Computed values

## CdGe₃Se₂Te₂ (R3m)
mBEEF results
hole effective mass (harmonic mean over directions): 0.271 m0

## Tl₂MnFCl₃ (Immm)
vdW-DF2 results
remark: not the ground state
heat of formation: -1.8 eV atom⁻¹

## SnPb₅S₃Te₃ (Cm)
PET-OMat-S (machine-learned potential) results
mean atomic volume: 32 Å3/atom

## CaNi₂Ga (P6₃/mmc)
hybrid DFT (HSE06) results
heat of formation: -0.4 eV atom⁻¹

## C₈H₁₀ClN₃O (P1̄), under 1 GPa
BEEF-vdW results
theoretical band gap Eg: 2.8 eV

## Pd₄Cd₃ (R3̄), fixed Pd₄In₃ cell
DFT (r2SCAN) results
density of states within about 0.4 eV of the Fermi energy: 0.353 states/eV per atom
elastic stiffness constant C11: 170.6 GPa
elastic stiffness constant C12: 91.35 GPa
elastic stiffness constant C13: 71.22 GPa
elastic stiffness constant C33: 202.9 GPa
elastic stiffness constant C44: 12.55 GPa

## MnFeF₆ (R3̄)
DFT (PBEsol) results
remark: not the ground state
bulk elastic modulus: 13 GPa

## ordered Na₀.₅Li₀.₅VS₂ (P3̄m1)
DFT (r2SCAN) results
hole effective mass (harmonic mean over directions): 1.065 m0
shear modulus (VRH average): 59.44 GPa
VRH Young's modulus: 144.0 GPa
elastic stiffness constant C11: 182.6 GPa
elastic stiffness constant C12: 49.50 GPa

## Cs2NaMnH6 (P-3m1)
DFT (PBEsol) results
bulk elastic modulus: 12 GPa

## Zn₇InN₂ (P4/mmm)
MACE-MPA-0 (machine-learned potential) results
bulk elastic modulus: 76 GPa

## Zr₂TiS₃Se₃ (R3), -0.5% strain applied along the [112̄0] axis
r2SCAN+D3(BJ) results
strain energy Es: 0.250 meV per atom
uniaxial stress (tension positive): -0.620 GPa

## Sr₃PtIn₃Sn₂ (P6̄2m), +0.5% strain applied along the [0001] axis
DFT (LDA) results
theoretical band gap Eg: 0.0 eV

## Hf2PtS2Se4 (Cm), -1% uniaxial strain along [001]
MACE-MPA-0+D3(BJ) (machine-learned potential) results
strain energy Es: 0.252 meV per atom
uniaxial stress (tension positive): -0.362 GPa

## Ta5TiGa2C2 (Amm2)
DFT (PBEsol) results
mean atomic volume: 14 Å3/atom

## Ga2Al2PSb3 (C2), on the lattice of Ga2Al2AsSb3
LAK results
theoretical band gap Eg: 1.3 eV

## CdSc₂SnO₆ (R3)
DFT (PBEsol) results
strong-absorption onset (α = 10 μm⁻¹): 3.853 eV
589 nm reflectivity: 15.58 %
refractive index at 589 nm: 2.304
k (589 nm): 0.000
refractive index at 193 nm: 2.006
k (193 nm): 1.388

## PbMn₂F₆ (P3̄1m)
DFT (r2SCAN) results
net magnetic moment μ: 1.1 μ_B/atom

## Ag₂SnBiTe₄ (Imma), Imma-type order, 46% pairs of dissimilar atoms
DFT (PBEsol) results
mean atomic volume: 27 Å3/atom

## SrZnSi₂O₆ (R3̄)
r2SCAN+D3(BJ)-ATM results
electron effective mass: 0.54 m0

## KReBr₆ (R3̄)
DFT (r2SCAN) results
net magnetic moment μ: 0.2 μ_B/atom

## Au₂CO₃ (P2₁/m)
evGW0@PBEsol results
theoretical direct band gap: 2.448 eV

## CdGa2O4 (P-42m)
TM results
theoretical direct band gap: 1.440 eV
experiment: CdGa2O4 (Fd-3m): band gap = 3.5 eV (powder, diffuse reflectance)

## BaCuO2 (P4/nmm)
DFT (LDA) results
density of states within about 0.2 eV of the Fermi energy: 0.644 states/eV per atom
largest atomic spin magnetic moment: 0.000 μ_B

## LaZnGa (Imma)
PET-OMat-S (machine-learned potential) results
mean atomic volume: 22 Å3/atom